Calculated properties

With r2SCAN meta-GGA, we obtain for CuAu-I-type MnPd a magnetic moment of 0.00 μB per atom. With r2SCAN meta-GGA, we obtain for orthorhombic Ga2IrO6 in Pnnm a magnetic moment of 0.00 μB per atom. Calculations on Ba3Sc2S6 in I4/mmm with r2SCAN meta-GGA yield a magnetic moment of 0.00 μB per atom. Calculations on Zr4Fe4Ge7 in I4/mmm with r2SCAN meta-GGA yield a magnetic moment of 0.00 μB per atom. With r2SCAN meta-GGA, we obtain for orthorhombic MnFe4Si3 in Amm2 (remark: the magnetic order is undecided) a magnetic moment of 1.31 μB per atom. In experiments on MnFe4Si3 (alloy, P63/mcm), the saturation moment per atom is 0.9523 μB (20 K, vibrating-sample magnetometry). Calculations on CuPS in Pnma with r2SCAN meta-GGA yield a magnetic moment of 0.00 μB per atom. With HSE06 hybrid DFT, we obtain for orthorhombic NiSO4 in Cmcm a magnetic moment of 0.00 μB per atom. Calculations on orthorhombic LaRuSn2 in Cmcm with r2SCAN meta-GGA yield a magnetic moment of 0.00 μB per atom.